First-principles data

* CsReS4 in No. 141: PBE (remark: doubtful) relative permittivity ε_r (electronic contribution, averaged over directions) 4.379, directionally averaged long-wavelength refractive index 2.093
* ordered Mg0.25Zn0.75O in No. 156, ε_biax = -0.5% in the (0001) plane: PBE (remark: doubtful) relative permittivity ε_r (electronic contribution, averaged over directions) 4.421
* ordered Mg0.5Cd0.25Zn0.25O in No. 156, P = 6 GPa: r2SCAN relative permittivity ε_r (electronic contribution, averaged over directions) 3.671
* ordered Ga0.5Al0.5As in No. 160: PBEsol (remark: doubtful) relative permittivity ε_r (electronic contribution, averaged over directions) 11.80, directionally averaged long-wavelength refractive index 3.436
* AsClGaLi in No. 24, P = 3 GPa: PBE (remark: doubtful) relative permittivity ε_r (electronic contribution, averaged over directions) 6.585
* ordered Cd0.5Zn0.5S0.5Se0.5 in No. 25, +1.6% uniaxial deformation along [001], cell otherwise fixed: PBE (remark: doubtful) relative permittivity ε_r (electronic contribution, averaged over directions) 7.049, directionally averaged long-wavelength refractive index 2.655
* TeZn: PBE+D3(BJ) relative permittivity ε_r (electronic contribution, averaged over directions) 8.864; vs observed: electronic permittivity = 7.3 (cubic, 300 K)
* AlAs3Ga2 in No. 156: LDA (remark: doubtful) relative permittivity ε_r (electronic contribution, averaged over directions) 12.74, directionally averaged long-wavelength refractive index 3.570
* ordered In0.5Al0.5P0.5As0.5 in No. 25, uniaxially strained by -0.5% along [001]: PBEsol (remark: doubtful) relative permittivity ε_r (electronic contribution, averaged over directions) 10.61, directionally averaged long-wavelength refractive index 3.258
* Br3Sb in No. 12: PBE+D3(BJ) relative permittivity ε_r (electronic contribution, averaged over directions) 5.247
* BGaP2 in No. 115, in the AlBP2 lattice: RPBE+D3 (remark: doubtful) relative permittivity ε_r (electronic contribution, averaged over directions) 10.66
* O4SiTi in No. 65, uniaxially strained by +2% along [001]: PBE (remark: doubtful) relative permittivity ε_r (electronic contribution, averaged over directions) 5.769
* β-N4Si3, initial symmetry P63/m: PBEsol relative permittivity ε_r (electronic contribution, averaged over directions) 4.329; vs observed: electronic permittivity = 4
* O2Ti in No. 62: PBEsol relative permittivity ε_r (electronic contribution, averaged over directions) 4.350, directionally averaged long-wavelength refractive index 2.086; vs observed: O2Ti (phase not stated): refractive index = 2.71 (average index); O2Ti (rutile, P42/mnm): electronic permittivity = 7
* OSeTh in No. 129, in the ThOTe lattice: PBEsol (remark: doubtful) relative permittivity ε_r (electronic contribution, averaged over directions) 8.386, directionally averaged long-wavelength refractive index 2.896
* Co3Li2O8Ta in No. 166: PBE (remark: doubtful) relative permittivity ε_r (electronic contribution, averaged over directions) 7.855, directionally averaged long-wavelength refractive index 2.803
* zincblende SZn: PBE relative permittivity ε_r (electronic contribution, averaged over directions) 5.948, directionally averaged long-wavelength refractive index 2.439, linear birefringence (e-ray index minus o-ray index) 0.000; vs observed: electronic permittivity = 5.13, refractive index = 2.35 (cubic, at 633 nm, bulk); SZn (wurtzite, P63mc): size of the birefringence = 0.004 (single crystal, at 1400 nm)
* zinc-blende BP in F-43m: r2SCAN relative permittivity ε_r (electronic contribution, averaged over directions) 8.742, directionally averaged long-wavelength refractive index 2.957, linear birefringence (e-ray index minus o-ray index) 0.000; vs observed: electronic permittivity = 8.2 (zinc-blende), refractive index = 3.32 (at 488 nm, 298 K, Brewster angle)
* HfIn2MgO6 in No. 164: r2SCAN+D3(BJ)-ATM relative permittivity ε_r (electronic contribution, averaged over directions) 4.350, directionally averaged long-wavelength refractive index 2.086
* CSn in No. 186: PBEsol (remark: doubtful) relative permittivity ε_r (electronic contribution, averaged over directions) 10.77, directionally averaged long-wavelength refractive index 3.281
* cubic CdS in No. 216, P = 8 GPa: PBEsol (remark: doubtful) relative permittivity ε_r (electronic contribution, averaged over directions) 6.420, directionally averaged long-wavelength refractive index 2.534; vs observed: CdS (hawleyite, F-43m) at ambient pressure: refractive index = 2.5 (at 589 nm); CdS (zincblende, F-43m) at ambient pressure: electronic permittivity = 5.27
* AgCl6Cs2In double perovskite in No. 225: PBE (remark: doubtful) relative permittivity ε_r (electronic contribution, averaged over directions) 3.647, directionally averaged long-wavelength refractive index 1.910
* B3NP2 in No. 44: PBEsol (remark: doubtful) relative permittivity ε_r (electronic contribution, averaged over directions) 8.666, directionally averaged long-wavelength refractive index 2.944
* AlBN2 in P3m1: PBE relative permittivity ε_r (electronic contribution, averaged over directions) 4.837
* AsGa, in the GaP lattice: PW91 (remark: doubtful) relative permittivity ε_r (electronic contribution, averaged over directions) 12.20, directionally averaged long-wavelength refractive index 3.493; vs observed: unstrained AsGa (cubic -43m, F-43m): refractive index = 3.6; unstrained AsGa (zincblende, F-43m): electronic permittivity = 11.1 (298 K, semi-insulating, IR reflectance)
* Bi2Br9Cs3 perovskite: r2SCAN relative permittivity ε_r (electronic contribution, averaged over directions) 3.698, directionally averaged long-wavelength refractive index 1.923, linear birefringence (e-ray index minus o-ray index) -0.003
* Al3As2Sb in No. 44, +2.4% uniaxial deformation along [100], cell otherwise fixed: PBEsol (remark: doubtful) relative permittivity ε_r (electronic contribution, averaged over directions) 10.82
* stishovite (SiO2) in P42/mnm: PBE+D3 relative permittivity ε_r (electronic contribution, averaged over directions) 3.448; vs observed: SiO2 (amorphous): electronic permittivity = 2.13
* ordered Al0.5In0.5N in No. 156: PBEsol (remark: doubtful) relative permittivity ε_r (electronic contribution, averaged over directions) 6.657, directionally averaged long-wavelength refractive index 2.580
* CuGaS4Zn2 in No. 121: PBEsol (remark: doubtful) relative permittivity ε_r (electronic contribution, averaged over directions) 7.263, directionally averaged long-wavelength refractive index 2.695
* chalcopyrite MgN2Si: RPBE relative permittivity ε_r (electronic contribution, averaged over directions) 4.401
* AlAs3GaIn in No. 156, in the InGaAlP3 lattice: PBEsol (remark: doubtful) relative permittivity ε_r (electronic contribution, averaged over directions) 11.82, directionally averaged long-wavelength refractive index 3.439